Crystal & Space group & Theory & Mean atomic volume [Å3/atom] & observed \\
\hline
Ta3Os2 & Cmm2 & r2SCAN & 16 & - \\
Ga$_4$SiO$_8$ & C2/m & r2SCANh & 10 & - \\
CaBi$_6$O$_4$(PO$_4$)$_4$ & P$\bar{1}$ & r2SCAN+rVV10 & 13 & volume = 13.41 Å³/atom (293 K, diffraction) \\
ordered ZnTe$_{0.8}$S$_{0.2}$ & I$\bar{4}$ & r2SCAN+rVV10 & 26 & - \\
Sc$_3$RhZn$_2$ & Cmmm & r2SCAN & 18 & - \\
MnSc$_2$S$_4$ & Fd$\bar{3}$m & r2SCAN & 21 & volume = 21.30 Å³/atom (diffraction) \\
NaNbO$_3$ & R3c & HSE06 & 12 & volume = 11.93 Å³/atom (84 K, diffraction) \\
Sr$_2$Bi$_2$Te$_5$ & P$\bar{3}$m1 & r2SCAN & 37 & - \\
Ta$_2$V$_2$C$_3$ & C2/m & revTPSS & 11 & - \\
Hf$_{27}$Zr$_{26}$NbN$_{54}$ & P$\bar{1}$ & r2SCAN & 12 & - \\
LaScSb & I4/mmm & r2SCAN+rVV10 & 29 & - \\
Tb$_{18}$RuOs$_{35}$Si$_{36}$ & C2 & r2SCAN & 17 & - \\